Computed values

sodium orthothioborate (Na3BS3) (C2/c, monoclinic) by r²SCAN+rVV10 => ΔEf -1.1 eV atom⁻¹
K2PtCl6-type rubidium hexachlorotellurate by r²SCAN+rVV10 => ΔEf -1.6 eV atom⁻¹ [experiment: formation enthalpy = -1237 kJ/mol (single crystal, 298 K)]
Al1 In3 Sb4 (P-43m, cubic) by r²SCAN+rVV10 => ΔEf 0.0 eV atom⁻¹
In2GeI8 (C2/m) by r²SCAN+rVV10 => ΔEf -0.5 eV atom⁻¹
cobalt pyrophosphate (Co2P2O7) (P21/c, monoclinic) by r²SCAN+U => ΔEf -2.1 eV atom⁻¹
Hf1 N1 Zr1 (P3m1, trigonal), treated as non-magnetic by r2SCAN => ΔEf -1.4 eV atom⁻¹
Bi5Ir2O12 (C2/m) by PBEsol => ΔEf -1.1 eV atom⁻¹
alpha-GaO(OH) (Pnma) by r2SCAN => ΔEf -1.7 eV atom⁻¹ [experiment: formation enthalpy = -705.1 kJ/mol (powder, from solubility measurements and heat-capacity entropy)]
Hf1 N1 Ti3 (Pm-3m, cubic) by r2SCAN => ΔEf -0.8 eV atom⁻¹
Gd2S3-type Y2O3 (Pnma) by r2SCAN => ΔEf -3.8 eV atom⁻¹ [experiment: Y2O3 (Ia-3): formation enthalpy = -1900 kJ/mol (298 K)]
La1 Mn1 O6 Sb1 (P312, trigonal) by r2SCAN => ΔEf -2.4 eV atom⁻¹
Ti5Te4 (I4/m) by r2SCAN => ΔEf -0.8 eV atom⁻¹
hexagonal GeSb4Te7 (P-3m1) by vdW-DF-cx => ΔEf -0.1 eV atom⁻¹ [experiment: formation enthalpy = -135.32 kJ/mol (layered tetradymite-like, 298 K, silver-saturated, extrapolated from 455-505 K, EMF of galvanic cells)]
LiInSi2O6 clinopyroxene by r²SCAN+rVV10 => ΔEf -2.7 eV atom⁻¹
Na2WO4 (Fd-3m) by r2SCAN => ΔEf -2.3 eV atom⁻¹ [experiment: formation enthalpy = -369 kcal/mol (298 K)]
Fe9 Ga1 (P4/mmm, tetragonal) by r2SCAN => ΔEf 0.0 eV atom⁻¹